Calculated properties

formula & symmetry & case & method & remark & result & expt. \\
\hline
C6H12N2O8 & P-1 & at 6 gigapascals & HSE06+D3 & - & computed band gap 5.3 eV & - \\
PdIn3Bi3 & I4mm & - & GGA-PBEsol & - & volume per atom 26 A^3/atom & - \\
Cd3SeTe2 & P-3m1 & - & vdW-DF3-opt2 & - & ΔEf -0.3 eV per atom & - \\
ordered PtS1.6Se0.4 & P-3m1 & at 1.5 gigapascals & TPSSh & - & computed band gap 0.6 eV & - \\
ordered Ba1.5Sr0.5WO3F4 & P1 & - & HSE & - & computed Eg (direct) 5.292 eV & - \\
ScPb & Pnma & - & HSE & - & volume per atom 25 A^3/atom & - \\
KYbBr3 & Pm-3m & -0.75% isotropic strain within the (111) plane & GGA-PBEsol & - & volume per atom 34 A^3/atom & - \\
MgMnCu2N & P4/mmm & - & PBEsol+DMFT & not the ground state & computed band gap 0.0 eV & - \\
Sr2CoGa2O6 & C2/m & - & GGA-PBEsol & - & volume per atom 14 A^3/atom & - \\
ordered CdSn0.5Si0.5P2 & I-4 & - & GGA-PBEsol & - & computed Eg (direct) 1.147 eV & - \\
Al5N3PAs & C222 & - & AM05 & doubtful: it includes the strain energy of another functional's geometry & ΔEf -0.8 eV per atom & - \\
CaB6 & Pm-3m & - & PET-MAD-S 1.6 (machine-learned potential) & - & aggregate compressional wave velocity VP 10.25 km/s; polycrystalline transverse sound velocity 6.059 km/s; Debye temperature (elastic) 926.0 K & Debye temperature = 1085 K \\
R-Nb2O5 & C2/m & +1.5% biaxial strain in the (100) plane, other dimensions held & r²SCAN & - & computed Eg (direct) 3.353 eV & unstrained Nb2O5 (orthorhombic, Pbam): band gap = 3.5 eV \\
Mg4SnTe5 & Imm2 & - & PET-OMat-S (machine-learned potential) & - & volume per atom 37 A^3/atom & - \\
YAgSe2 & C2/m & +1.5% isotropic strain within the (100) plane & GGA-PBEsol & - & me* 0.98 m_e & - \\
Sr2CuGaO3S & P4/nmm & +1.8% shear strain between [001] and [110] & GGA-PBEsol & - & me* 0.26 m_e & - \\
Hf2Mn3Ga & R-3m & - & PBEsol+DMFT & - & largest persistent d-electron local moment in the paramagnet 0.740 μB; maximum short-time (τ = 0) d-shell moment 2.150 μB; mass enhancement m*/m 1.698 & - \\
Mn2Ag & I4/mmm & - & r²SCAN & not the ground state & ρ_calc 7.603 g/cm³; average nearest-neighbor distance ⟨dNN⟩ 2.762 Å; length of lattice vector a 2.854 Å; cell length c 11.68 Å; mean distance d_avg of the 12 nearest atoms from the Mn site 2.807 Å & - \\
Mg2Cu & Fm-3m & - & r²SCAN & - & volume per atom 20 A^3/atom & Mg2Cu (Fddd): volume = 18.22 Å³/atom (diffraction) \\
gamma-Nb4N3 & I4/mmm & +0.75% uniaxial strain along [110] & GGA-PBEsol & - & mean density of states in a window of roughly ±0.2 eV centred on EF 0.409 states/eV per atom; strain energy per atom 0.682 meV atom⁻¹; uniaxial tensile stress (negative in compression) 2.687 GPa & - \\
ε-tantalum(III) nitride & P-62m & - & PET-MAD-S 1.6 (machine-learned potential) & - & energy per atom referenced to the WC-type structure 44.56 meV atom⁻¹ & - \\
YScAl2N4 & I-4m2 & - & GGA-PBEsol & - & hole effective mass (harmonic mean over directions) 0.431 m_e; median optical excitation energy 5.980 eV & - \\
HfWCN & P3m1 & - & r²SCAN & - & computed band gap 0.0 eV & - \\
Pb2TiSiO6 & P4/mmm & - & HSE & doubtful: it includes the strain energy of another functional's geometry & ΔEf -2.1 eV per atom & - \\
Au2InSn & R3m & - & optB88-vdW & - & mean density of states in a window of roughly ±0.2 eV centred on EF 0.389 states/eV per atom; average vF 10.35 10⁵ m/s & - \\
Hf4RuRh & P4/mmm & - & PET-OMat-S (machine-learned potential) & - & Hill shear modulus 62.29 GPa; Young's modulus E in the Hill approximation 164.2 GPa; C11 253.0 GPa; C12 107.6 GPa; C13 108.1 GPa; C33 206.0 GPa & - \\
Au6Si2O7 & C2/m & - & GGA-PBEsol & - & volume per atom 15 A^3/atom & - \\
BaCuSO & Pmmm & +1.5% strain along the [001] axis, no transverse cell relaxation & HSE03+SOC & - & computed band gap 0.0 eV & - \\
ordered Mg0.2Cd0.8S0.6Se0.4 & R3m & - & SCAN+rVV10 & - & me* 0.14 m_e & - \\
Fe2BiSbO8 & Immm & - & GGA-PBEsol & doubtful: the gap is so narrow that the bands may be crossed or inverted & computed Eg (direct) 0.120 eV & - \\
ordered Na0.5Li0.5ScS2 & P3m1 & -3% isotropic strain within the (0001) plane & HSE & - & computed Eg (direct) 3.375 eV; hole effective mass (harmonic mean over directions) 0.484 m_e; strain energy per atom 17.77 meV atom⁻¹; half-trace of the in-plane stress tensor (compression negative) -5.061 GPa & - \\
CrCoPt6 & P4mm & -2% biaxial strain in the (001) plane & r²SCAN & - & computed band gap 0.0 eV & - \\